Calculated properties

TiCr₂O₆ (P2₁)
functional: r²SCAN+rVV10
largest atomic magnetic moment: 1.81 Bohr magnetons
magnetization: 0.53 T
magnitude of the spin polarization at the Fermi level: 100 %
energetic preference for ferromagnetism over the lowest-lying alternative ordering: 12 meV per magnetic atom

CaTaO2N (Cc)
functional: HSE06
magnetic moment per atom: 0.00 μB per atom

VTiF₆ (P2₁/c)
functional: r²SCAN+U fit to orders, mean field
mean-field Curie temperature from energy mapping: 60 K

Co₂Cs₂O₅ (Cmcm)
functional: r²SCAN+U
mean atomic volume: 22.1 Å³/atom

Ni₂B₃S₃ (R3̄)
functional: PBE
crystallographic density D_x: 4.00 g cm⁻³
decomposition energy (negative if stable): 470 meV/atom
cohesion energy: 4.59 eV per atom
total DOS at the Fermi energy: 0.23 per eV per atom

MnTcO3 (Pnma)
functional: r²SCAN+U+rVV10
crystallographic density D_x: 6.26 g cm⁻³
decomposition energy (negative if stable): -9 meV/atom

MoSc₂B₄ (Imm2)
functional: r2SCAN
crystallographic density D_x: 5.04 g cm⁻³
decomposition energy (negative if stable): 67 meV/atom
cohesion energy: 6.20 eV per atom
total DOS at the Fermi energy: 0.28 per eV per atom

Zn₂Lu₃P₃S₂ (R3m)
functional: HSE06
theoretical minimum direct band gap: 2.25 eV

CrSi₂ (Fddd)
functional: PBE
mean atomic volume: 11.9 Å³/atom
measured: CrSi2 (P6422): volume = 12.02 Å³/atom (diffraction)

CuLaAs (P6₃/mmc)
functional: PBE
crystallographic density D_x: 7.08 g cm⁻³
cohesion energy: 4.51 eV per atom
total DOS at the Fermi energy: 0.94 per eV per atom

Al₂Ge₂O₇ (C2/c)
functional: r2SCAN
formation enthalpy: -2.48 eV per atom

KLiPtTe2 (P21/m)
functional: r²SCAN+rVV10
crystallographic density D_x: 5.80 g cm⁻³
decomposition energy (negative if stable): 75 meV/atom
cohesion energy: 3.57 eV per atom

BiBaK (P4/nmm)
functional: r2SCAN
formation enthalpy: -0.81 eV per atom

Ba3CoFe2O9 (R-3m)
functional: r2SCAN
mean atomic volume: 12.8 Å³/atom

Sn₆Rh₇Dy₄ (Im3̄m)
functional: r2SCAN
formation enthalpy: -0.88 eV per atom

YSc2Hf6 (C2/m), no spin
functional: r2SCAN
mean atomic volume: 23.6 Å³/atom